Simulation summary

DFT (PBEsol) run on CuZn2GaSe4 [R3m], Al substituting for Zn (site 1 of 2), under +1% of biaxial strain in the (0001) plane (on the ordered crystal's own axes), 12.5% Al (remark: doubtful: differences from other cells or methods may come from unequal k-meshes, smearings or other settings) finished: mean density of states in a window of roughly ±0.4 eV centred on E_F = 0.237 states/eV per atom
DFT (PBEsol) run on YSc2AlN4 [Cm], (010) surface, 6.3 Å film finished: average nearest-neighbor distance = 1.966 Å, slab thickness d between the centres of the outermost atoms = 5.045 Å, shortest interatomic distance = 1.826 Å
r2SCAN meta-GGA run on TiCrC2 [R-3m] finished: mean density of states in a window of roughly ±0.4 eV centred on E_F = 0.513 states/eV per atom
DFT (PBEsol) run on PtNiCuAl3 [P4mm], neutral Al-on-Cu antisite, 24-atom cell, from the pure elements finished: formation energy = 1.17 eV
SCAN run on GaIn3S4 [Cm, no. 8], free-standing 2D crystal, 1 layer (remark: doubtful) finished: ionisation energy = 6.71 eV
MACE-MPA-0 (machine-learned potential) run on AsGa4P2Sb [R3m, no. 160], neutral P-on-As antisite (PAs), 32-atom cell, from the pure elements finished: formation energy = -0.13 eV
DFT (PBEsol) run on Bi2GeTe4, Pb dopant on a Bi site (PbBi) in a sheet, under +1% of biaxial strain in its plane, 1 in 8 (remark: doubtful: the moment doesn't fit the electron count, so bands are partly filled on this k-mesh) finished: M_tot per cell = 0.634 μ_B, maximum local spin moment = 0.045 μ_B
rev-vdW-DF2 run on CdHgS5Zn3(11-20) slab [R3m, no. 160], 3.9 Å film finished: CBM depth below vacuum = 3.79 eV
DFT (PBE) run on N6Nb4TaTi [P3m1, no. 156] finished: ΔH_f = -1.21 eV per atom
DFT (PBEsol) run on BrInO3Sn [Pmmm, no. 47], Sb dopant on a Sn site (SbSn), 1 in 4 finished: substitution energy E_sub = 0.24 eV
DFT (PBE) run on Co2MnNi(1 1 0) slab [Pmm2, no. 25], 4.1 Å film finished: workfunction = 4.71 eV
r2SCAN meta-GGA run on MnNbP(0 1 0) slab [Pnma, no. 62], 7.2 Å film finished: mean density of states in a window of roughly ±0.2 eV centred on E_F = 0.656 states/eV per atom, spin polarization near E_F = -7.22 %, maximum local spin moment = 3.647 μ_B
PBE+D3(BJ) run on SSeW [R3m, no. 160], free-standing 2D crystal, 2 layers finished: directionally averaged hole effective mass (harmonic mean) = 0.983 m0
r2SCAN meta-GGA run on rock-salt HfN [Fm-3m, no. 225] finished: V/N = 11.5 Å³ per atom; vs measured: volume 11.53 Å³/atom (diffraction)
DFT (PBEsol) run on B5NP4 [Cm, no. 8], neutral B monovacancy (VB) (site 1 of 5), 30-atom cell (remark: doubtful) finished: M_tot per cell = 0.102 μ_B, maximum local spin moment = 0.017 μ_B
DFT (PBE) run on Fe3Ni2 [R-3m], (0001) surface, 8.1 Å film finished: workfunction = 3.82 eV
r²SCAN+rVV10 run on STi(11-20) slab [P-6m2, no. 187], 9.8 Å film finished: workfunction = 3.66 eV
DFT (PBEsol) run on MoN2Ti [P-6m2, no. 187] finished: V/N = 9.6 Å³ per atom
DFT (PBEsol) run on CN2Ta3(0 1 0) slab [Amm2, no. 38], 9.2 Å film finished: mean density of states in a window of roughly ±0.2 eV centred on E_F = 0.481 states/eV per atom
r2SCAN meta-GGA run on Hf3SSe5, free-standing 2D crystal finished: CBM depth below vacuum = 5.50 eV
r2SCAN meta-GGA run on MoRu3 [P63/mmc], V substituting for Mo, 25% V finished: mean density of states in a window of roughly ±0.4 eV centred on E_F = 0.995 states/eV per atom
r2SCAN meta-GGA run on As3Ga5P2(11-20) slab [R3m, no. 160], 8.0 Å film finished: ionisation energy = 5.36 eV
DFT (PBEsol) run on CdPb(11-20) slab [P-6m2, no. 187], 8.5 Å film finished: workfunction = 3.76 eV
DFT-LDA run on rock-salt NSc(0 0 1) slab [Fm-3m, no. 225], 6.8 Å film finished: surface formation energy = 1.52 J/m^2